Calculations on trigonal NbWS4 in P-3m1 ((0001) biaxial strain, ε = -1.5%) with PBE+D3(BJ) yield a V/N of 18 Å³ per atom.
Calculations on cubic CoTiF6 in Fm-3m with SCAN (remark: not the ground state) yield a maximum spin magnetic moment on a single atom of 2.786 μB.
Calculations on monoclinic Ga3AlO6 in Cm (ε_[001] = +0.75%, uniaxial) with DFT (PBE) yield a conduction-band effective mass of 0.26 mₑ.
With HSEsol, we obtain for KLaTi2O6 in Fm-3m a calculated bandgap energy of 3.2 eV.
Calculations on hexagonal Gd2O3 in P-3m1 (-3% uniaxial strain along [1-100]) with DFT (PBEsol) yield a V/N of 14 Å³ per atom. Measurements on unstrained Gd2O3 (Ia-3) find a volume of 15.80 Å³/atom (293 K, diffraction).
With vdW-DF, we obtain for InGaP2 in P3m1 (+3% biaxial strain in the (0001) plane) an energy difference ΔE with respect to the unstrained lattice of 17.20 meV/atom and a mean biaxial stress (tension positive) of 3.423 GPa.
Calculations on trigonal Sn3SiGe4 in P3m1 (under uniaxial strain of +3% in the [0001] direction, other dimensions fixed) with PET-MAD-S 1.6 (machine-learned potential) yield an energy difference ΔE with respect to the unstrained lattice of 8.094 meV/atom and a stress along the uniaxial loading direction (positive for tension) of 3.102 GPa.
With PET-OMat-S (machine-learned potential), we obtain for La3Tl in Pm-3m a lowest zone-center optical phonon frequency (negative if imaginary) of 31.24 cm^-1.
Calculations on rhombohedral Zn2N in R-3m with PBE+D3(BJ) yield a density of states within about 0.2 eV of the Fermi energy of 0.274 states/eV per atom and a mean carrier speed at the Fermi energy of 6.926 10⁵ m/s.
With PBE+D3(BJ), we obtain for rhombohedral SbScSe2Te in R3m a formation energy per atom of -0.8 eV/atom.
With DFT (PBE), we obtain for a freestanding sheet of SnGeO2 (uniaxial ε = -1.2% along the shortest lattice translation) a calculated bandgap energy of 3.0 eV.
With HSE06@PBE, we obtain for a freestanding sheet of PbO a CBM depth below vacuum of 2.0 eV.